First-principles data

When Rb2HfBr4I2 in C2/m (ε_[010] = +2.4%, uniaxial) is calculated with DFT-HSE06, the computed smallest direct gap is 3.808 eV.
We ran vdW-DF3-opt2 on Mg6SeTe5 in R3 and found that its computed smallest direct gap is 2.271 eV.
When GaAlB2N4 in Pm ((010) plane strained biaxially by -1.5%) is calculated with DSH, the computed smallest direct gap is 6.247 eV.
We ran MN15 on MgSc2HfO6 in R3 and found that its computed smallest direct gap is 8.191 eV.
When Y4GaAs5 in Imm2 is calculated with LAK, the computed smallest direct gap is 1.839 eV.
When Bi2ZrO5 in Cmc2_1 (constrained to the Bi2TiO5 lattice) is calculated with DFT-PBEsol, the computed smallest direct gap is 2.480 eV.
When gallium(III) antimonide-I ((111) plane strained biaxially by +1.2%) is calculated with DFT-HSE06, the computed smallest direct gap is 0.539 eV. Experiment gives unstrained GaSb (sphalerite, F-43m) a band gap of 0.72 eV.
When LaTlSSe in P-6m2 (on the lattice of YTlSSe) is calculated with LDA (VWN), the computed smallest direct gap is 1.904 eV.
We ran DFT-PBEsol on KCu3SSe in P3m1 and found that its computed smallest direct gap is 1.323 eV.
We ran DFT-HSE06 on Li2BaSe2 in P-3m1 (constrained to the Li2BaS2 lattice) and found that its computed smallest direct gap is 3.650 eV.
We ran GW (G0W0@HSE06) on CuAu-ordered copper aluminium diselenide (ε_[110] = -1.6%, uniaxial) (remark: doubtful: the cell may not be fully relaxed) and found that its computed smallest direct gap is 2.385 eV. Experiment gives unstrained CuAlSe2 (I-42d) a band gap of 2.61 eV (diffuse reflectance).
When AgAlSnS4 in I-4 (+1.6% (001) biaxial strain, out-of-plane dimension fixed) is calculated with DFT-HSE06, the computed smallest direct gap is 2.865 eV.